Computed values

C14H16Cl2N2O6 [P-1], biaxially strained by -2.4% in the (100) plane
functional: r²SCAN+D3(BJ)
cell length a: 5.062 Å
b-axis length: 7.008 Å
c-axis lattice parameter: 11.50 Å
crystal density: 1.721 g/cm³
mean nearest-neighbour distance: 1.162 Å
smallest first-neighbour distance of carbon: 1.085 Å
experimental value: C14H16Cl2N2O6 (P-1): a = 4.966, b = 7.477, c = 11.845 Å (single crystal, 180 K, single-crystal X-ray diffraction, on the paper's own axes)

Hg1 K1 Rb1 Sb1 [P-6m2]
functional: r²SCAN
cell length a: 5.634 Å
c-axis lattice parameter: 11.33 Å
crystal density: 4.768 g/cm³
mean nearest-neighbour distance: 3.435 Å
min. NN distance for Hg: 3.253 Å